## AuNi<sub>3</sub>Sn<sub>4</sub> (space group P2/m)
RPBE results
cell volume per atom: 19 Å³ per atom

## PbBi<sub>2</sub>TiO<sub>6</sub> (space group R3), (0001)-plane biaxial strain: -1%
LDA+U results
cell volume per atom: 15 Å³ per atom

## Pb2CrMoO8 (space group I-4m2)
PBE results
remark: doubtful
cell volume per atom: 17 Å³ per atom

## BaPbZr2O6 (space group Amm2), -2.4% biaxial strain in the (001) plane
PBEsol results
cell volume per atom: 14 Å³ per atom

## rhombohedral BaTiO3 (space group R3m), +2% biaxial strain in the (0001) plane
PBEsol results
cell volume per atom: 13 Å³ per atom
measured: unstrained BaTiO3 (R3m): volume 12.84 Å³/atom (diffraction)

## CsLaAl<sub>2</sub>Ge<sub>2</sub> (space group Pmm2)
PBE results
cell volume per atom: 28 Å³ per atom

## NbTaC<sub>2</sub> (space group P4/mmm)
PBE results
cell volume per atom: 11 Å³ per atom

## rhombohedral antimony triselenide (space group R-3m)
PBE+D4 results
cell volume per atom: 26 Å³ per atom
measured: Sb2Se3 (Pnma): volume 27.09 Å³/atom (diffraction)

## Ba<sub>2</sub>HfTiSe<sub>6</sub> (space group Pmm2)
PET-MAD-S 1.6 (machine-learned potential) results
cell volume per atom: 27 Å³ per atom

## TaMoN<sub>2</sub> (space group P3m1), +0.5% strain applied along the [0001] axis
PBEsol results
cell volume per atom: 10 Å³ per atom

## InAlO<sub>3</sub> (space group R3c)
PET-OMat-S (machine-learned potential) results
cell volume per atom: 11 Å³ per atom

## Ga<sub>4</sub>PAs<sub>3</sub> (space group P3m1)
PBE results
cell volume per atom: 23 Å³ per atom

## CdHgS2 (space group Cm), -1% uniaxial strain along [100]
PBEsol results
cell volume per atom: 25 Å³ per atom

## ZrTiH<sub>2</sub> (space group Pmmm), (010)-plane biaxial strain: -2%
PET-OMAD-S (machine-learned potential) results
cell volume per atom: 11 Å³ per atom

## Sn<sub>3</sub>SiO<sub>8</sub> (space group R-3), (0001)-plane biaxial strain: -0.5%
optB88-vdW results
cell volume per atom: 11 Å³ per atom

## cubic SrVO3 (space group Pm-3m), spins ferromagnetic
r2SCAN results
remark: doubtful
cell volume per atom: 11 Å³ per atom
measured: SrVO3 (Pm-3m): volume 11.35 Å³/atom (diffraction)

## BiAlS<sub>3</sub> (space group R3c)
PBEsol results
cell volume per atom: 21 Å³ per atom

## AlIn<sub>2</sub>GaN<sub>2</sub>As<sub>2</sub> (space group P2), -1.6% strain applied along the [010] axis
PBE results
cell volume per atom: 19 Å³ per atom

## Ba2InTaO6 (space group P4/mmm)
PBEsol results
cell volume per atom: 14 Å³ per atom

## SnSb<sub>2</sub>S<sub>2</sub>Te<sub>2</sub> (space group I-4m2)
AM05 results
cell volume per atom: 28 Å³ per atom

## tetragonal rutile stannic oxide
PET-OMat-S+D3(BJ) (machine-learned potential) results
cell volume per atom: 12 Å³ per atom
measured: volume 11.92 Å³/atom (diffraction)

## GeSi<sub>2</sub>O<sub>6</sub> (space group C222), +1% strain applied along the [001] axis
PBEsol results
cell volume per atom: 15 Å³ per atom

## TiO2-II (space group Pbcn), -1% biaxial strain in the (001) plane
Buckingham (force field) results
cell volume per atom: 10 Å³ per atom
measured: unstrained TiO2 (P42/mnm): volume 10.39 Å³/atom (300 K, diffraction)

## C49 HfSi2 (space group Cmcm)
r2SCAN results
cell volume per atom: 16 Å³ per atom
measured: volume 16.23 Å³/atom (diffraction)